Calculated properties

Calculations on monoclinic LiVO3 in C2/c (+1.5% uniaxial strain along [001]) with PBEsol yield a cell volume per atom of 11.6 Å³ per atom. With PBEsol, we obtain for Fe₄MgPb in P6̄m2 (under an applied pressure of 10 GPa) a cell parameter a of 4.261 Å, a unit cell dimension c of 5.062 Å, a density ρ of 9.490 g/cc, a mean nearest-neighbour (NN) spacing of 2.456 Å and a mean first-shell distance at the Fe site of 2.692 Å. Calculations on AgIn3 in P4/mmm with PBE (remark: without LO-TO splitting) yield a maximum zone-center phonon frequency (no LO-TO splitting) of 110 cm-1. In the lab, RuAl (Pm-3m) shows a Poisson's ratio of 0.28 (polycrystal, experimental column of Table 8). With r2SCAN+rVV10, we obtain for B2 RuAl in Pm-3m an elastic stiffness c44 of 141.0 GPa, a ν_VRH of 0.277, a polycrystalline longitudinal sound velocity of 6.952 km s⁻¹, a transverse sound velocity vt of the polycrystalline aggregate of 3.864 km s⁻¹ and a θD^el of 541.7 K. Calculations on B1 indium(III) nitride with MACE-MPA-0 (machine-learned potential) yield a Voigt–Reuss–Hill shear modulus of 94.09 GPa, a modulus of elasticity (Hill average) of 238.5 GPa, an energy relative to wurtzite of 223.9 meV/atom, a ν_VRH of 0.267, a polycrystalline longitudinal sound velocity of 5.985 km s⁻¹ and a transverse sound velocity vt of the polycrystalline aggregate of 3.373 km s⁻¹. Calculations on Ga₈Te₃Se₃S₂ in Pm (sheared by +2.25% between the [100] and [010] axes) with HSE06@PBE yield a computed smallest valence-to-conduction band gap at the same k-point of 1.134 eV. With PBEsol, we obtain for Sr2HfTiO6 in Pmm2 a cell parameter a of 4.011 Å, a b of 7.932 Å, a unit cell dimension c of 4.058 Å, a density ρ of 6.400 g/cc, a mean nearest-neighbour (NN) spacing of 2.087 Å and a shortest O–X distance (X in the first shell) of 1.838 Å. With PBEsol, we obtain for niobium subcarbide (Nb₂C) in P3̄m1 (under an applied pressure of 3 GPa) a DOS within ~0.2 eV of EF of 0.479 states/eV per atom and an average Fermi velocity of 3.033 10⁵ m/s. With PBE0, we obtain for GeC in P63/mmc a computed smallest valence-to-conduction band gap at the same k-point of 1.873 eV. As measured, BaFeO3 (cubic perovskite, Pm-3m) has a saturation moment per atom of 0.7 μB (powder, in a saturating field, magnetisation). Calculations on BaFeO₃ in Pm3̄m (FM state) with HSE06 yield a net magnetization of 0.80 μB/atom. Calculations on lithium orthoniobate (Li₃NbO₄) in Pnma with LDA (remark: doubtful: it includes the strain energy of another functional's geometry) yield a ΔEf of -2.67 eV/atom. In the lab, SrIBr (Pnma) at ambient pressure shows an optical gap of 5.7 eV (78 K). With PBE+D3(BJ), we obtain for SrIBr in P4/nmm (at 1.5 GPa) a computed smallest valence-to-conduction band gap at the same k-point of 3.059 eV. Calculations on a two-dimensional (2D) nanosheet of TaTiS₄ with PBE yield a work function of 5.98 eV. Calculations on CSi₃ in R3m with GFN1-xTB (tight binding) yield a cell volume per atom of 16.3 Å³ per atom. Calculations on SbNi2AlO6 in R3 (-1% biaxial strain in the (0001) plane) with PBE yield a cell volume per atom of 10.1 Å³ per atom. Experiment gives unstrained BeS (F-43m) a band gap of 5.5 eV. Calculations on zinc-blende beryllium sulphide (-0.75% strain applied along the [001] axis) with r2SCAN yield a computed electronic band gap of 3.51 eV. With PET-OMat-S (machine-learned potential), we obtain for ZnHgSeTe in R3m (on the lattice of CdHgSeTe) (remark: without LO-TO splitting) a maximum zone-center phonon frequency (no LO-TO splitting) of 137 cm-1. With r2SCAN, we obtain for LiPbCrF₆ in P3̄1c a computed k-mesh bandgap (can be wider than the actual bandgap, values under 0.1 eV given as 0) of 3.11 eV. With LDA, we obtain for Mo₂SSe₂Te in Cm (+1.2% strain applied along the [001] axis) a computed electronic band gap of 0.38 eV. Calculations on Hf4CNS2 in P-31m with PBE yield a ΔEf of -1.46 eV/atom. With rev-vdW-DF2, we obtain for FeNbTe₄ in P2/m a DOS within ~0.2 eV of EF of 0.549 states/eV per atom, a DOS spin polarization near EF of -28.72 % and a maximum local spin moment of 0.806 μB. Calculations on ordered In₀.₈₇₅Al₀.₁₂₅N in P4̄2m with r2SCAN yield a cell parameter a of 4.921 Å, a unit cell dimension c of 9.832 Å, a density ρ of 6.575 g/cc and a mean nearest-neighbour (NN) spacing of 2.082 Å. With PBE+D3(BJ), we obtain for Sn₂S₂SeTe in P3m1 (-0.5% strain applied along the [0001] axis) an average Poisson strain of 0.074 %. Measurements on unstrained BaTiO3 (tetragonal, P4mm) find a smallest direct gap of 3.13 eV (single crystal, 298 K, from k^2 extrapolation, optical absorption edge). With GW (G0W0 from PBE), we obtain for rhombohedral BaTiO3 in R3m (-3% biaxial strain in the (0001) plane) a computed smallest valence-to-conduction band gap at the same k-point of 4.222 eV. Calculations on HfWO₅ in Pmn2₁ with PBE0@PBE yield a computed electronic band gap of 3.09 eV. With PBE, we obtain for Sc₃YGaN₅ in R3m an electron band mass of 0.30 m_0. Calculations on Cd₅Hg₃S₇Se in R3m (ε = +4.5% along [0001], all other strain components zero) with Stillinger-Weber (force field) yield a strain energy per atom of 17.47 meV/atom and a tension-positive uniaxial stress of 4.800 GPa. Calculations on WC-type niobium mononitride with PBEsol yield an elastic stiffness c33 of 811.2 GPa and an elastic stiffness c44 of 234.6 GPa. With revPBE, we obtain for TiMoN₂ in P6₃/mmc (under biaxial strain of -2% in the (0001) plane) a DOS within ~0.2 eV of EF of 0.568 states/eV per atom. In the lab, KF (Fm-3m) shows a volume of 19.11 Å³/atom (diffraction). Calculations on KF in Fm-3m with PBE yield a cell volume per atom of 19.9 Å³ per atom. Calculations on 2H-CuAlO2 in P63/mmc with optB88-vdW yield a computed smallest valence-to-conduction band gap at the same k-point of 2.708 eV. With PBEsol, we obtain for WSiC₂ in P3m1 (under biaxial strain of +1.5% in the (0001) plane) a lowest zone-center optical phonon frequency (negative if imaginary) of 150.0 cm-1.